Computed values

1. ZrSi3C4 in P-4m2: mBEEF (remark: doubtful) harmonic average of the effective mass of holes over crystal directions 0.730 m₀
2. ordered Mg0.25Hg0.75Se0.25Te0.75 in Cm: MACE-MPA-0+D3(BJ) (machine-learned potential) E_f -0.28 eV atom⁻¹
3. BiCu2Ag in Pmmn, at the lattice parameters of InCu2Bi: GGA-PBEsol calculated E_g 0.00 eV
4. rock salt SnTe in Fm-3m, uniaxial strain ∥ [110]: +2%: r²SCAN E(ε) − E(0) 2.261 meV/atom, uniaxial stress (tension positive) 1.122 GPa
5. MgSbO2F in P2_1/m, +2% strain along [001], no Poisson relaxation: rVV10 (remark: without LO-TO splitting) highest-frequency Γ mode without LO–TO splitting 627 cm-1
6. ordered Mg0.5Hg0.25Zn0.25Te0.5Se0.5 in Pmm2: GGA-PBEsol incompressibility 45 GPa
7. Al2GeS in I-42d: HISS calculated direct gap E_g,dir 2.391 eV, harmonic average of the effective mass of holes over crystal directions 0.542 m₀
8. SnCd4Te5 in Immm, at the lattice parameters of Pb4SnTe5: r²SCAN average nearest-neighbour interatomic distance 3.189 Å, average distance from the Cd site to its 6 nearest neighbors 3.248 Å
9. cubic Mg2Ge: LDA E_f -0.31 eV atom⁻¹; vs measured: formation enthalpy -103 kJ/mol (least negative of the published measurements)
10. AlB2-type ZrB2 in P6/mmm, -2.4% uniaxial strain along [1-100]: HSE06 density of states N(E) averaged over approximately E_F ± 0.2 eV 0.080 states/eV per atom, E(ε) − E(0) 11.28 meV/atom, uniaxial stress (tension positive) -14.99 GPa
11. Ru3Mo in P6_3/mmc: r2SCAN+SOC density of states N(E) averaged over approximately E_F ± 0.2 eV 0.985 states/eV per atom
12. TiAl3-type Pd3Ta, uniaxial strain ∥ [100]: +3.6%: HSE06 volume per atom 15.2 Å^3/atom; vs measured: unstrained Pd3Ta (I4/mmm): volume 15.01 Å³/atom (diffraction)
13. Pb3SnCa2Te6 in C2: LDA harmonic average of the effective mass of holes over crystal directions 0.110 m₀, ΔH_mix relative to CaPb2Te3 (Immm) and CaSn2Te3 (Immm) 0.238 meV/atom
14. 3R-GaAgO2, uniaxial strain ∥ [11-20]: -1%: PET-OMAD-S (machine-learned potential) E(ε) − E(0) 0.763 meV/atom, uniaxial stress (tension positive) -2.048 GPa
15. ordered CsBa0.25Sr0.75Bi in I-42m, biaxial ε_∥ = +1.6%, (001) plane: r²SCAN frequency of the lowest Γ-point optical mode (negative values denote imaginary frequencies) 22.95 cm-1
16. Cs2Na2OIBr in I4mm: GW (G₀W₀@PBEsol) calculated E_g 2.92 eV